DFT results

## Hf<sub>3</sub>Lu<sub>4</sub>CaN<sub>8</sub> in R-3m
r²SCAN, from the optical spectrum results
ω<sub>p</sub>,intra: 5.00 eV

## CoFe<sub>3</sub>U<sub>2</sub> in R-3m
r²SCAN, from the optical spectrum results
ω<sub>p</sub>,intra: 3.27 eV

## lanthanum disilicide in P6/mmm
r²SCAN, from the optical spectrum results
ω<sub>p</sub>,intra: 6.14 eV

## Pt<sub>3</sub>S<sub>2</sub> in R-3m, wavelength: 633, thickness: 10
r²SCAN, from the optical spectrum results
ω<sub>p</sub>,intra: 4.17 eV

## Al<sub>3</sub>Cu<sub>9</sub>Ge in P-42m
r²SCAN, from the optical spectrum results
ω<sub>p</sub>,intra: 3.27 eV

## TiAcO<sub>3</sub> in I4/mcm
r²SCAN, from the optical spectrum results
ω<sub>p</sub>,intra: 2.89 eV

## Sc<sub>9</sub>Lu<sub>4</sub>Si<sub>2</sub>S<sub>11</sub> in P-1, wavelength: 555, thickness: 200
r²SCAN, from the optical spectrum results
ω<sub>p</sub>,intra: 4.49 eV

## Sn2Se3 in P-3m1
r²SCAN, from the optical spectrum results
ω<sub>p</sub>,intra: 3.15 eV

## Zr<sub>4</sub>Hf<sub>3</sub>Sc<sub>8</sub>ZnN<sub>16</sub> in R3m
r²SCAN, from the optical spectrum results
ω<sub>p</sub>,intra: 4.74 eV

## Ti<sub>2</sub>AlO<sub>4</sub> in Fd-3m, wavelength: 633, thickness: 10
PBEsol, from the optical spectrum results
ω<sub>p</sub>,intra: 3.34 eV

## Li<sub>2</sub>SiSb in P4/mmm
r²SCAN, from the optical spectrum results
ω<sub>p</sub>,intra: 8.23 eV

## NaK<sub>20</sub>Ge<sub>5</sub>O<sub>4</sub> in F-43m
r²SCAN, from the optical spectrum results
ω<sub>p</sub>,intra: 1.64 eV

## Na<sub>5</sub>Ge<sub>3</sub> in P6<sub>3</sub>/mcm
r²SCAN, from the optical spectrum results
ω<sub>p</sub>,intra: 3.17 eV

## In<sub>8</sub>Pt<sub>4</sub>Mg<sub>3</sub> in Pm-3m
r²SCAN+rVV10, from the optical spectrum results
ω<sub>p</sub>,intra: 5.45 eV

## Y<sub>5</sub>SrP<sub>2</sub>S<sub>4</sub> in P-3m1
r²SCAN, from the optical spectrum results
ω<sub>p</sub>,intra: 3.59 eV

## SnSc<sub>2</sub>Se<sub>6</sub> in P-31m
r²SCAN+rVV10, from the optical spectrum results
ω<sub>p</sub>,intra: 2.31 eV

## HfBi<sub>2</sub>La<sub>2</sub>CaO<sub>4</sub> in Amm2
r²SCAN, from the optical spectrum results
ω<sub>p</sub>,intra: 4.41 eV

## Hf<sub>2</sub>CCl<sub>2</sub> in P-3m1
r²SCAN, from the optical spectrum results
ω<sub>p</sub>,intra: 2.68 eV

## Nb<sub>2</sub>Ta<sub>4</sub>Ba<sub>5</sub>CsO<sub>18</sub> in P4/mmm
r²SCAN, from the optical spectrum results
ω<sub>p</sub>,intra: 3.97 eV

## WN<sub>2</sub>H<sub>2</sub> in P-3m1
r²SCAN, from the optical spectrum results
ω<sub>p</sub>,intra: 3.66 eV

## Sc2Zr3N4 in P-3m1
r²SCAN, from the optical spectrum results
ω<sub>p</sub>,intra: 2.81 eV

## Al<sub>2</sub>WC<sub>2</sub>O in R3m
r²SCAN, from the optical spectrum results
ω<sub>p</sub>,intra: 3.27 eV

## iridium ditelluride in Pnnm
r²SCAN, from the optical spectrum results
ω<sub>p</sub>,intra: 3.94 eV
experimental value: IrTe2 (P-3m1): plasma energy 4.84 eV (roughly, in the basal plane, at 300 K, by optical reflectance, on a single crystal)

## yttrium tetraboride in P4/mbm
r²SCAN, from the optical spectrum results
ω<sub>p</sub>,intra: 3.37 eV